Ru3Rh in P-6m2, hexagonal / PBEsol / cell volume per atom: 13.3 Å³ per atom
HfAg5Sn2 in Pmm2, orthorhombic / r2SCAN / cell volume per atom: 19.5 Å³ per atom
rhombohedral KNbO3 in R3m, at 6 GPa / PBEsol / cell volume per atom: 12.4 Å³ per atom; vs experiment: KNbO3 (P4mm) at ambient pressure: volume = 12.98 Å³/atom (diffraction)
InGa2As3 in Imm2, +0.5% biaxial strain in the (010) plane / GFN1-xTB (tight binding) / cell volume per atom: 24.6 Å³ per atom
Re3B in Cmcm, orthorhombic, at 8 GPa / WC / cell volume per atom: 12.1 Å³ per atom; vs experiment: Re3B (Cmcm) at ambient pressure: volume = 12.21 Å³/atom (diffraction)
MgInGaSnN4 in Pm, monoclinic / LDA / cell volume per atom: 13.4 Å³ per atom
Ge3N2P2 in Pm, monoclinic, -2% isotropic strain within the (001) plane / SevenNet-0 (machine-learned potential) / cell volume per atom: 16.2 Å³ per atom
tetragonal BaTiO3 in P4mm, tetragonal, -1.2% isotropic strain within the (110) plane / PBE / cell volume per atom: 13.1 Å³ per atom; vs experiment: unstrained BaTiO3 (P4mm): volume = 12.86 Å³/atom (diffraction)
CoPO4 in Pnma, orthorhombic / PBE+U / cell volume per atom: 11.7 Å³ per atom
cubic TiH2, -0.75% isotropic strain within the (110) plane / PBE / cell volume per atom: 7.2 Å³ per atom; vs experiment: unstrained TiH2 (Fm-3m): volume = 7.42 Å³/atom (diffraction)
MgZn4S3Se2 in R3m, rhombohedral, [1-100] axis strained uniaxially by +1.2% / AM05 / cell volume per atom: 22.0 Å³ per atom
Ti2AlC MAX phase in P63/mmc / MACE-MPA-0 (machine-learned potential) / cell volume per atom: 13.8 Å³ per atom
GaAl4P5 in I-4m2, +1% biaxial strain in the (001) plane / AM05 / cell volume per atom: 20.8 Å³ per atom
NaAgTe in P4/nmm, tetragonal / LDA / cell volume per atom: 23.7 Å³ per atom
rock salt InN, initially in the B1 phase / GFN1-xTB (tight binding) / cell volume per atom: 14.3 Å³ per atom; vs experiment: InN (P63mc): volume = 15.39 Å³/atom (diffraction)
Zn2SnSiO6 in R3, rhombohedral / PBE / cell volume per atom: 10.6 Å³ per atom
Zr2HfTiO8 in Immm, orthorhombic / PBEsol / cell volume per atom: 12.0 Å³ per atom
SiO2 in P4_12_12, tetragonal, at 4 GPa / optB86b-vdW / cell volume per atom: 11.8 Å³ per atom; vs experiment: SiO2 (P41212) at ambient pressure: volume = 14.11 Å³/atom (10 K, diffraction)
InGaSb2 in R-3m, rhombohedral / PBE / cell volume per atom: 26.7 Å³ per atom
AgInTe2 in P-4m2, tetragonal / PET-OMat-S (machine-learned potential) / cell volume per atom: 35.0 Å³ per atom; vs experiment: AgInTe2 (I-42d): volume = 33.02 Å³/atom (diffraction)
Y2TaNbO8 in C2, monoclinic, +1% isotropic strain within the (001) plane / SevenNet-l3i5 (machine-learned potential) / cell volume per atom: 12.9 Å³ per atom
Ca2PbZrO6 in Fm-3m / LAK / cell volume per atom: 14.6 Å³ per atom
Sn6SSe2Te3 in C2/m, -1% biaxial strain in the (001) plane / LDA / cell volume per atom: 27.2 Å³ per atom
HfMoN2 in P-3m1, +1.5% uniaxial strain along [1-100] / r2SCAN / cell volume per atom: 11.0 Å³ per atom
cubic K3Bi in Fm-3m, cubic, [110] axis strained uniaxially by +1% / PBEsol / cell volume per atom: 39.2 Å³ per atom; vs experiment: unstrained K3Bi (P63/mmc): volume = 45.17 Å³/atom (diffraction)
TiHfCN in P4/mmm / PBEsol / cell volume per atom: 10.8 Å³ per atom
NiAuSi4 in P4/mmm, at 6 GPa / MACE-MPA-0 (machine-learned potential) / cell volume per atom: 15.1 Å³ per atom
KNaSe in F-43m, cubic / PBE+D3(BJ)+SOC / cell volume per atom: 31.2 Å³ per atom; vs experiment: KNaSe (Pnma): volume = 28.00 Å³/atom (diffraction)
Nb3Si in I-4, tetragonal, -2.25% isotropic strain within the (001) plane / PBE / cell volume per atom: 16.7 Å³ per atom; vs experiment: unstrained Nb3Si (Pm-3m): volume = 18.79 Å³/atom (diffraction)
tetragonal WSi2 in I4/mmm, tetragonal / LDA / cell volume per atom: 13.2 Å³ per atom; vs experiment: volume = 13.48 Å³/atom (diffraction)
MgH4ZnO4 in P2/m, monoclinic, -2.4% isotropic strain within the (100) plane / MACE-MPA-0+D3(BJ) (machine-learned potential) / cell volume per atom: 7.8 Å³ per atom
GeSi3 in P3m1, trigonal / CHGNet 0.3.0 (machine-learned potential) / cell volume per atom: 21.2 Å³ per atom